First-principles data

MgCu2Sn2 in C2/m by r2SCAN meta-GGA (remark: without LO-TO splitting) => highest-frequency Γ mode without LO–TO splitting 216 cm-1
B2 NiMn in Pm-3m, +1.6% [110] uniaxial strain, lateral dimensions fixed by MEAM (force field) (remark: without LO-TO splitting) => highest-frequency Γ mode without LO–TO splitting 312 cm-1
V3Nb5 in P4/mmm by DFT (PBEsol) (remark: without LO-TO splitting) => highest-frequency Γ mode without LO–TO splitting 243 cm-1
WC-type MoP by PET-OMAD-S (machine-learned potential) (remark: without LO-TO splitting) => highest-frequency Γ mode without LO–TO splitting 402 cm-1 [observed: highest zone-centre phonon 409 cm⁻¹ (single crystal, Raman at room temperature)]
ZrPdGe2 in P4/nmm by SevenNet-l3i5 (machine-learned potential) (remark: without LO-TO splitting) => highest-frequency Γ mode without LO–TO splitting 207 cm-1
SnGe3C2 in P3m1, +1.6% biaxial strain in the (0001) plane by PET-OMAD-S (machine-learned potential) (remark: without LO-TO splitting) => highest-frequency Γ mode without LO–TO splitting 647 cm-1
YGaCO in R-3m by MACE-MPA-0 (machine-learned potential) (remark: without LO-TO splitting) => highest-frequency Γ mode without LO–TO splitting 560 cm-1
BeZnTe2 in P3m1 by PET-OMat-S (machine-learned potential) (remark: without LO-TO splitting) => highest-frequency Γ mode without LO–TO splitting 450 cm-1
Cu2GaBS4 in I-4, uniaxial [100] strain of +4.5% by HSE06 hybrid DFT (remark: without LO-TO splitting) => highest-frequency Γ mode without LO–TO splitting 637 cm-1
ordered Cd0.25Zn0.75S0.5Se0.5 in Amm2 by DFT (PBEsol) (remark: without LO-TO splitting) => highest-frequency Γ mode without LO–TO splitting 301 cm-1
CaBiAsO6 in P312 by r2SCAN+D3(BJ) (remark: without LO-TO splitting) => highest-frequency Γ mode without LO–TO splitting 670 cm-1
ordered Cd0.5Zn0.5S0.875Se0.125 in P3m1, at the lattice parameters of Mg4Zn4S7Se by DFT (PBEsol) (remark: without LO-TO splitting) => highest-frequency Γ mode without LO–TO splitting 357 cm-1
PbCd2ZnSe4 in Pm, biaxial ε∥ = +2.4%, (001) plane by r2SCAN meta-GGA (remark: without LO-TO splitting) => highest-frequency Γ mode without LO–TO splitting 214 cm-1
V3Mo3Au2 in R32, at the lattice parameters of V3Mo3Ni2 by r2SCAN meta-GGA (remark: without LO-TO splitting) => highest-frequency Γ mode without LO–TO splitting 333 cm-1
Pt4Ag6LiAu in I4/mmm by MACE-MPA-0 (machine-learned potential) (remark: without LO-TO splitting) => highest-frequency Γ mode without LO–TO splitting 301 cm-1
Nb5In in P4/mmm, biaxial ε∥ = +3.6%, (001) plane by DFT (PBEsol) (remark: without LO-TO splitting) => highest-frequency Γ mode without LO–TO splitting 227 cm-1